* cristobalite-like BPO₄, biaxially strained by +0.5% in the (110) plane: HSE06@PBE calculated bandgap 9.52 eV
* CsCl-type LiHg (Pm-3m): DFT (PBEsol) ΔEf -0.43 eV atom⁻¹ [measured: formation enthalpy -88 kJ/mol]
* B1 Mo1 W1 (#156): r2SCAN meta-GGA mean ρ0 × λ over crystal directions 10.30 10⁻¹⁶ Ω m², product of resistivity and electron mean free path in the ab plane 12.27 10⁻¹⁶ Ω m², ρ × λ parallel to the c axis 7.807 10⁻¹⁶ Ω m², Poisson's ratio (Voigt–Reuss–Hill average) 0.253, speed of sound (longitudinal, polycrystalline) 6.378 km/s, polycrystalline transverse sound velocity 3.670 km/s
* Ca1 F2 (#225), under 8 GPa: DFT (PBEsol) V/N 12.3 Å^3/atom [measured: Ca1 F2 (Fm-3m) at ambient pressure: volume 13.59 Å³/atom (diffraction)]